According to DFT (PBEsol), D022-TiGa3 in I4/mmm (-2% uniaxial strain along [110]) has an electronic DOS in a window of about ±0.2 eV centered on the Fermi energy of 0.349 states/eV per atom and an avg. Fermi velocity vF of 5.732 10⁵ m/s.

According to r2SCAN+rVV10, I2 Mo1 N2 W1 in P-6m2 (at 5 GPa) has an electronic DOS in a window of about ±0.2 eV centered on the Fermi energy of 0.422 states/eV per atom.

At the DFT (PBEsol) level, antifluorite K2SnCl6 (+1% uniaxial strain along [111]) shows an average volume per atom of 27.5 Å^3/atom. Measurements on unstrained K2SnCl6 (Fm-3m) find a volume of 27.45 Å³/atom (diffraction).

At the DFT (PBEsol) level, CoAgGe2 in Pmn21 shows an a-axis lattice constant of 3.377 angstrom, a unit-cell edge length b of 5.800 angstrom, a c of 6.196 angstrom, a calculated density of 8.540 g/cm3 and a ⟨dNN⟩ of 2.408 angstrom.